NaNO2 in Imm2 was studied in DFT-PBE, where its compression modulus equals 24 GPa. Measurements on it find a bulk modulus of 21.9 GPa (single crystal, diamond-anvil single-crystal XRD). Within revPBE+D3, green phase BaGd$_2$CuO$_5$ is found to have a V/N of 14 A^3/atom. In experiments on it, the volume is 14.16 Å³/atom (diffraction). Tl$_2$Hg$_3$S$_4$ in No. 15 (r2SCAN+rVV10 optimized structure) was studied in GLLB-SC, where its calculated band gap equals 2.6 eV. Measurements on it find an optical gap of 2.05 eV (at an unstated temperature). Within rev-vdW-DF2, CsSCN in Pnma is found to have a lattice constant a of 7.956 Å, a b-axis length of 6.219 Å and a lattice constant c of 8.331 Å. Measurements on CsSCN (Pnma) find a = 7.978, b = 6.332, c = 8.332 Å (diffraction, on the paper's own axes). Be$_3$Al$_2$Si$_6$O$_{18}$ beryl was studied in AM05, where its compression modulus equals 174 GPa. Measurements on it find a bulk modulus of 180 GPa (beryl, hexagonal, single crystal, single-crystal elasticity measurement). Within LC-ωPBE, K$_3$Ta$_2$AsSe$_{11}$ in No. 9 (r2SCAN+rVV10 optimized structure) is found to have a calculated lowest direct bandgap of 6.62 eV. Within G0W0 from r2SCAN+U with spin-orbit coupling, ilmenite (FeTiO$_3$) (structure optimized with r2SCAN+U) is found to have a calculated band gap of 1.8 eV. IrS$_2$ in No. 62 was studied in OFR2, where its V/N equals 17 A^3/atom. Measurements on IrS2 (Pnma) find a volume of 16.54 Å³/atom (diffraction).